First-principles data

## Be$_{2}$B$_{2}$O$_{5}$ [#60]
r2SCAN meta-GGA results
calculated least direct gap: 6.18 eV

## YCu$_{3}$Al$_{2}$O$_{6}$ [#12]
HSE06 hybrid DFT results
calculated least direct gap: 3.42 eV
calculated band gap with spin-orbit coupling: 3.42 eV

## FeAuSe$_{2}$ [#33]
HSE06 hybrid DFT results
calculated least direct gap: 1.41 eV
calculated band gap with spin-orbit coupling: 1.37 eV

## Ba$_{2}$YO$_{3}$F [#113], NSP calculation
r2SCAN meta-GGA results
calculated least direct gap: 4.14 eV

## IrSbTe [#198]
HSE06 hybrid DFT results
calculated least direct gap: 1.61 eV
calculated band gap with spin-orbit coupling: 1.19 eV

## Zr3GeO8 [Fmm2]
HSE06 hybrid DFT results
calculated least direct gap: 5.52 eV
calculated band gap with spin-orbit coupling: 5.35 eV

## RbBiS$_{2}$ [#166]
HSE06+D3 results
calculated least direct gap: 2.47 eV
density: 5.48 g/cm³

## DyIn3O6 [Pcca]
HSE06 hybrid DFT results
remark: 4f levels left out
calculated least direct gap: 3.06 eV
calculated band gap with spin-orbit coupling: 3.06 eV

## Cs$_{3}$TaO$_{3}$(O$_{2}$) [#8]
HSE06 hybrid DFT results
calculated least direct gap: 5.28 eV
calculated band gap with spin-orbit coupling: 5.24 eV

## KCa$_{5}$Sb$_{3}$ [#129]
HSE06 hybrid DFT results
calculated least direct gap: 0.65 eV

## CsDySeS [R3m]
HSE06 hybrid DFT results
remark: 4f levels left out
calculated least direct gap: 3.43 eV
calculated band gap with spin-orbit coupling: 2.54 eV

## Sc3GaAs4 [P-43m]
r2SCAN meta-GGA results
calculated least direct gap: 1.07 eV

## Wadsley–Roth Nb$_{12}$WO$_{33}$
HSE06 hybrid DFT results
calculated least direct gap: 3.58 eV
calculated band gap with spin-orbit coupling: 3.44 eV

## orthorhombic MgGeN$_{2}$ [#33]
r²SCAN+rVV10 results
calculated least direct gap: 3.34 eV
lab value: MgGeN2 (Pna21): band gap = 4.28 eV (film, optical transmittance)

## Na$_{4}$CuCl$_{5}$ [#11]
r²SCANh results
calculated least direct gap: 4.49 eV
density: 2.47 g/cm³
energy above competing phases: 22 meV/atom

## La2MgNiO6 [R-3]
HSE06 hybrid DFT results
calculated least direct gap: 2.93 eV